{"formula": "monoclinic InSe", "case": "at 1.5 GPa", "xc": "PBE+D3(BJ)", "calculated lowest direct bandgap [eV]": 0.968, "experiment": "InSe (hexagonal layered) at ambient pressure: smallest direct gap = 1.4 eV"}
{"formula": "orthorhombic GeSe", "xc": "MS2", "calculated lowest direct bandgap [eV]": 1.033, "experiment": "smallest direct gap = 1.15 eV (single crystal, room-temperature absorption)"}
{"formula": "HgPbS2", "sg": "R3m", "xc": "HSE06@PBE", "calculated lowest direct bandgap [eV]": 1.758}
{"formula": "zinc-blende ZnO", "xc": "GW (G0W0 from PBE)", "calculated lowest direct bandgap [eV]": 1.675, "experiment": "band gap = 3.27 eV (zinc blende)"}
{"formula": "Al3PAs2", "sg": "Imm2", "case": "on the lattice of Ga3PAs2", "xc": "rSCAN", "calculated lowest direct bandgap [eV]": 1.902}
{"formula": "GaInS2", "sg": "P6_3mc", "xc": "PBE0@PBE", "calculated lowest direct bandgap [eV]": 2.564}
{"formula": "InAl2Sc3N6", "sg": "Pmm2", "xc": "HSE06", "calculated lowest direct bandgap [eV]": 2.159}
{"formula": "Li2La2Ti3O10", "sg": "I4/mmm", "case": "at 4 GPa", "xc": "LAK", "calculated lowest direct bandgap [eV]": 2.863, "experiment": "Li2La2Ti3O10 (I4/mmm) at ambient pressure: band gap = 3.64 eV (powder)"}
{"formula": "Mg3Cd5Se2Te6", "sg": "R3m", "xc": "PBE0", "calculated lowest direct bandgap [eV]": 2.154}
{"formula": "cubic HfO2", "sg": "Fm-3m", "xc": "PBE", "calculated lowest direct bandgap [eV]": 3.882, "experiment": "HfO2 (monoclinic, P21/c): smallest direct gap = 5.61 eV (powder, 300 K, diffuse reflectance)"}
{"formula": "ZrHfBa2O6", "sg": "Fm-3m", "xc": "PBE0", "calculated lowest direct bandgap [eV]": 5.644}
{"formula": "SnGe2SiO8", "sg": "Immm", "xc": "PBE", "calculated lowest direct bandgap [eV]": 1.634}